Computed values

* U3PaTl3S8 (space group R-3m, #166): r2SCAN+rVV10 site moments (Pa) 0.97 μB, site moments (U) 2.51 μB
* Mn4Ag3SrO12 (space group Im-3, #204): r2SCAN+U site moments (Ag) 0.08 μB, site moments (Mn) 3.28 μB, site moments (O) -0.03 μB
* NiCa3Sr (space group Pm-3m, #221): r²SCAN site moments (Sr) 0.10 μB, site moments (Ni) 0.25 μB
* GdNa3Br3Cl3 (space group R3, #146): r2SCAN+rVV10 site moments (Gd) 6.95 μB
* UPd5Al2 (space group I4/mmm): r²SCAN site moments (U) 2.31 μB
* AuBa4Se3 (space group Pm-3m, #221): r2SCAN+rVV10 site moments (Au) 0.13 μB
* K2NiCl5 (space group I4mm): r2SCAN+U+rVV10 site moments (Ni) 1.15 μB
* Au3Pd12Mo (space group P4/mmm, #123): r²SCAN site moments (Mo) -0.31 μB
* Co2MnSc2 (space group Immm, #71): r²SCAN site moments (Sc) -0.35 μB, site moments (Mn) 3.39 μB, site moments (Co) 1.09 μB
* LaGdV2O8 (space group I-4m2): r²SCAN site moments (Gd) 6.90 μB
* Fe12CaB6 (space group R-3m, #166): r²SCAN site moments (Ca) -0.10 μB, site moments (B) -0.20 μB
* Sc2Y2CSb2 (space group I4/mmm, #139): r²SCAN site moments (Y) 0.09 μB, site moments (Sc) 0.15 μB, site moments (C) -0.03 μB
* Ta2BaF11 (space group Ibam, #72): r²SCAN site moments (Ta) 0.20 μB
* VLaF5 (space group C2/c, #15): r2SCAN+U site moments (V) 2.25 μB
* AcAg2Cs3F9 (space group P-3m1, #164): r²SCAN site moments (Ag) 0.31 μB
* Sr4Fe3InO12 (space group Im-3m): r2SCAN+U site moments (Fe) 3.25 μB
* Eu3S4 (space group I-43d, #220): r²SCAN site moments (Eu) 6.47 μB, site moments (S) -0.19 μB
* PtNi (space group C2/m, #12): r²SCAN site moments (Ni) 0.95 μB, site moments (Pt) 0.38 μB; vs measured: Ni0.5Pt0.5 (alloy, Fm-3m): ordered moment 0.28 μB (for Ni, magnetic diffuse neutron scattering), ordered moment 0.17 μB (for Pt, magnetic diffuse neutron scattering)
* RuAg3O3F3 (space group R3, #146): r²SCAN site moments (Ru) 0.96 μB, site moments (O) 0.15 μB
* SnRu2Mg (space group Fm-3m, #225): r²SCAN site moments (Ru) 0.27 μB
* Sn3Sc9C2 (space group P-3m1, #164): r²SCAN site moments (C) -0.06 μB
* orthorhombic CoSe2 (space group Pnnm): r²SCAN site moments (Co) 1.12 μB, site moments (Se) -0.04 μB
* Ni3Pt4Cu (space group Pmma): r²SCAN site moments (Cu) 0.04 μB
* ZrY5 (space group Amm2, #38): r²SCAN site moments (Zr) 0.14 μB
* Fe2RhPd9 (space group P4/mmm): r²SCAN site moments (Fe) 3.57 μB, site moments (Rh) 1.04 μB
* C8H14CuO12 (space group P2_1, #4): r2SCAN+rVV10 site moments (Cu) 0.72 μB
* K5PuO6 (space group C2/m): r2SCAN+U site moments (Pu) 1.30 μB
* MgCr2Sb2P4O16 (space group P-1, #2): r2SCAN+U site moments (Cr) 3.09 μB
* AlFe3Mn (space group P2_1/c, #14): r²SCAN site moments (Mn) 3.32 μB, site moments (Al) -0.13 μB
* Ce2Na5F12 (space group C2/m, #12): r2SCAN+U site moments (Ce) 0.48 μB
* NbV2Se4S2 (space group P3m1): r2SCAN+rVV10 site moments (Nb) 0.44 μB
* AlPdNiMn (space group F-43m, #216): r²SCAN site moments (Mn) 3.87 μB, site moments (Ni) 0.51 μB, site moments (Pd) 0.21 μB, site moments (Al) -0.04 μB